First-principles data

r2SCAN predicts that NbWCo₆ (P-3m1) (lattice fixed to that of NbWIr₆) has a calculated band gap of 0.00 eV.

SevenNet-l3i5 (machine-learned potential) gives KTlZn₂Bi₂ (P-3m1) a mean atomic volume of 31.8 Å3/atom.

PBEsol predicts that ordered MnAl₀.₅In₀.₅ (P4/mmm) has a magnetic moment per atom of 1.27 Bohr magnetons per atom.

MACE-MPA-0 (machine-learned potential) predicts that Gd₃SnC (Pm-3m) has a mean atomic volume of 24.4 Å3/atom.

MACE-MPA-0 (machine-learned potential) gives Ta₃TiW₂Pt₂ (I4mm) a mean atomic volume of 16.6 Å3/atom.

r2SCAN predicts that Ag₃VS₃Te (R3m) has a bulk modulus B of 23 GPa.

LDA gives Ru₂Ir₄CoCu (C222) a N(E) within ~0.2 eV of EF of 1.235 states/eV per atom and a largest local magnetic moment (spin contribution) of 0.000 Bohr magnetons.

PBEsol predicts that Na₂TaVS₄ (P-6) has a strong-absorption onset (α = 10 μm⁻¹) of 1.304 eV, a R(589 nm) of 38.59 %, an index of refraction at 589 nm of 2.842, an index of refraction at 193 nm of 2.054 and an extinction coefficient κ (λ = 193 nm) of 1.766.

PBEsol gives MnCo4Al5 (P4/mmm) (-0.75% uniaxial strain along [100]) a c of 14.49 Å, a ρ of 6.169 g/cc, a mean NN distance of 2.450 Å, a minimum distance from Al to its nearest neighbors of 2.440 Å, a largest Al–ligand distance in the first coordination shell of 3.160 Å and an avg. transverse strain εT of 0.228 %.

PBEsol predicts that BaBiF₆ (R-3m) (8 GPa) has a calculated band gap of 0.00 eV.

MACE-MPA-0 (machine-learned potential) gives Mo₂CoPt₂CuAl₂ (P-4m2) a lowest zone-centre optic mode frequency (negative when imaginary) of -107.2 1/cm.

M06-SX predicts that Zr₂WAu (P4/mmm) has a N(E) within ~0.2 eV of EF of 0.468 states/eV per atom and an average Fermi velocity of 7.052 10⁵ m/s.

B1WC gives alpha-As₂Te₃ (C2/m) a calculated Eg (direct) of 1.041 eV. In the lab, it shows a band gap of 1.0 eV (298 K).

PBEsol gives Y₄Ir₇Pb₆ (Im-3m) a N(E) within ~0.4 eV of EF of 0.407 states/eV per atom, a G_Hill of 73.19 GPa, an E_VRH of 187.6 GPa, a C11 of 244.8 GPa, a C12 of 92.00 GPa and a C44 of 71.11 GPa.

HSE06 predicts that Mg₂InSbO₆ (R3) has a calculated band gap of 4.10 eV.

r2SCAN+SOC predicts that LaPdCuZn (R3m) has a N(E) within ~0.2 eV of EF of 0.583 states/eV per atom and an average Fermi velocity of 5.113 10⁵ m/s.

PBEsol gives α-PbO2-type MgH₂ a conduction-band effective mass of 0.52 m_e.

HSE06 gives Ge₃Bi₂Te₆ (R-3m) (applied [1-100]–[0001] shear of +1.8%) a calculated band gap of 0.97 eV. Experimentally, unstrained Ge3Bi2Te6 (R-3m) has a band gap of 0.24 eV (0 K, intrinsic conductivity against temperature).

PBEsol predicts that D019 MoCo₃ ((0001) biaxial strain, ε = +1%) has a (0001) out-of-plane strain of -0.605 %.

r2SCAN predicts that LaNi₂C₄ (I4₁/amd) (lattice fixed to that of LaNi₂O₄) has a N(E) within ~0.4 eV of EF of 0.220 states/eV per atom.

PBEsol predicts that ZrVSb (I4/mmm) has a N(E) within ~0.2 eV of EF of 0.634 states/eV per atom, a G_Hill of 50.55 GPa, an E_VRH of 135.2 GPa, a C11 of 166.1 GPa, a C12 of 119.0 GPa and a C13 of 112.3 GPa.

r2SCAN predicts that GaAl₂As₃ (P3m1) has an E_form of -0.56 eV per atom.

G0W0+BSE predicts that HgI (I4/mmm) has a refractive index at 589 nm including excitonic effects of 3.145.

EAM (force field) gives Pt₅Ni₇ (Cm) a bulk modulus B of 202 GPa.

SOGGA gives SrTl2Se2O8 (R-3m) a calculated Eg (direct) of 3.491 eV.

r2SCAN predicts that CsMnFeO₆ (P-31m) (lattice fixed to that of CsMnOsO₆) (remark: doubtful) has a magnetic moment per atom of 0.44 Bohr magnetons per atom.

SevenNet-0+D3(BJ) (machine-learned potential) gives Bi₂Se₃ (C2/m) a mean atomic volume of 27.1 Å3/atom. Measurements on Bi2Se3 (R-3m) find a volume of 28.38 Å³/atom (diffraction).

PBEsol+SOC gives PdCrSe₄ (P2/m) a magnetic moment per atom of 0.42 Bohr magnetons per atom.

r2SCAN+rVV10 predicts that ZnSnSSe (P6₃mc) has a calculated band gap of 0.88 eV.

r2SCAN-L gives ScPt₅In₂ (I4/mmm) ((001) biaxial strain, ε = -0.75%) a N(E) within ~0.2 eV of EF of 0.281 states/eV per atom.

PET-OMat-S (machine-learned potential) gives TiCrAs2 (Pmc21) a lowest zone-centre optic mode frequency (negative when imaginary) of 81.47 1/cm.

LDA predicts that GeTeF₆ (R-3) (5 GPa) has a conduction-band effective mass of 0.86 m_e.